* sodium selenide (Na₂Se) (space group P6₃/mmc): DFT-PBE formation energy -0.98 eV per atom; vs lab value: Na2Se (Fm-3m): formation enthalpy -341.4 kJ/mol (298 K)
* lithium manganese rhodium oxide (LiMnRhO₄) (space group Imma), +2% strain applied along the [100] axis: DFT-PBEsol electron effective mass 1.37 electron masses
* tantalum niobium carbide (TaNbC₂) (space group P3̄m1): SevenNet-l3i5 (machine-learned potential) lowest optical phonon at the zone centre (negative if imaginary) 100.5 cm⁻¹
* tin rhenium sulfide (SnReS₄) (space group P6̄m2): PBE+D3(BJ) density 6.104 g/cm³, mean distance to the nearest neighbour 2.494 Å, lattice constant a 3.415 Å, lattice constant c 11.66 Å, mean distance from the Sn site to its 6 nearest neighbours 2.566 Å
* SbTe (space group P6₃/mmc), initially wurtzite: DFT (r2SCAN) density of states within about 0.2 eV of the Fermi level 0.662 states/eV per atom, mean Fermi velocity 5.439 10⁵ m/s
* CuSnPF (space group P4/mmm), strained +3% in shear between [001] and [100]: DFT-PBEsol density of states within about 0.2 eV of the Fermi level 0.140 states/eV per atom, energy relative to the unstrained cell 0.967 meV/atom, shear stress 0.605 GPa
* Ge2SeTe (space group Cm), +2% biaxial strain in the (010) plane: DFT-PBEsol energy relative to the unstrained cell 5.217 meV/atom, mean in-plane stress, positive in tension 1.723 GPa
* cesium silver oxide (CsAgO) (space group I4/mmm), relaxed from I4̄m2: PBEsol+D3(BJ) (remark: doubtful: it includes the strain energy of another functional's geometry) formation energy -0.79 eV per atom
* B2 NiAl: r²SCAN+SOC volume 11.7 Å³ per atom; vs lab value: volume 11.96 Å³/atom (diffraction)
* cuprite (cuprous oxide), strained +2.25% in shear between [001] and [110]: rigid-ion Morse (force field) (remark: without LO-TO splitting) highest zone-center phonon 708 cm⁻¹; vs lab value: unstrained Cu2O (Pn-3m): highest zone-centre phonon 79 meV (Γ4- (Γ15-) mode)
* fluorite-type cobalt disilicide, +0.8% isotropic strain within the (110) plane: PET-MAD-S 1.6 (machine-learned potential) (remark: without LO-TO splitting) highest zone-center phonon 309 cm⁻¹
* nantokite (copper(I) chloride): hybrid DFT (HSE06) theoretical band gap 2.34 eV; vs lab value: band gap 3.42 eV (zincblende, 4 K, exciton absorption series)
* potassium bismuth vanadium chloride (K₄BiVCl₁₂) (space group R3̄m): DFT-PBEsol formation energy -1.46 eV per atom
* zinc blende ZnS (space group F4̄3m), strained +1.5% in shear between [110] and [001]: Stillinger-Weber (force field) lowest optical phonon at the zone centre (negative if imaginary) 472.3 cm⁻¹
* SnGeO₄ (space group P4̄2₁m): HSEsol theoretical smallest direct gap 2.813 eV
* CoIn3Cu2 (space group P4mm), at 1.5 GPa: DFT-PBE density of states within about 0.2 eV of the Fermi level 0.737 states/eV per atom, spin polarisation near the Fermi level -32.42 %, largest spin moment on one atom 0.880 μB
* gallium aluminum nitride (GaAlN₂) (space group Pmn2₁), -0.8% isotropic strain within the (001) plane: DFT-PBE longest distance from Ga to its first shell of neighbours 1.969 Å, strain normal to the (001) plane 0.380 %
* Mg3CuO4 (space group Cm): DFT-PBEsol density 3.800 g/cm³, mean distance to the nearest neighbour 2.014 Å, lattice constant a 10.25 Å, lattice constant b 3.503 Å, lattice constant c 10.22 Å, β of the conventional cell 107.3 °
* tin titanium sulfide (SnTiS₄) (space group P4̄m2): DFT (r2SCAN) density of states within about 0.2 eV of the Fermi level 0.047 states/eV per atom
* tin lead silicide (SnPbSi) (space group Cm): DFT-PBE volume 32.5 Å³ per atom
* Ni₂Ti₂GeSi₃ (space group Pm), +3% isotropic strain within the (001) plane: DFT-PBE density of states within about 0.2 eV of the Fermi level 0.659 states/eV per atom, energy relative to the unstrained cell 14.24 meV/atom, mean in-plane stress, positive in tension 5.117 GPa
* magnesium zirconium titanium oxide (Mg₄ZrTiO₈) (space group C2/m), +3% strain applied along the [001] axis: MACE-MPA-0+D3(BJ) (machine-learned potential) energy relative to the unstrained cell 7.252 meV/atom, uniaxial stress, positive in tension 6.704 GPa
* cadmium iodide (CdI₂), sheet: GLLB-SC theoretical band gap 3.89 eV
* HgZnSeTe (space group R3m): MACE-MPA-0 (machine-learned potential) volume 30.2 Å³ per atom